First-principles data

Crystal, Space group, System, measured, Theory, Result
zinc-blende gallium antimonide, -, -, "band gap 0.8 eV (80 K, optical absorption edge)", PBE0, calculated E_gap 0.93 eV
SnGeSi2O8, "Immm, no. 71", +3% shear strain between [001] and [100], -, DFT (PBE), conduction-band effective mass 0.27 mₑ
PbNb2O6, R3, -, PbNb2O6 (R3m): volume 13.62 Å³/atom (diffraction), DFT (PBE), V/N 14.3 Å3/atom
BaPbZr2O6, I-42m, -, -, SCAN, harmonic average of the effective mass of holes over crystal directions 1.235 mₑ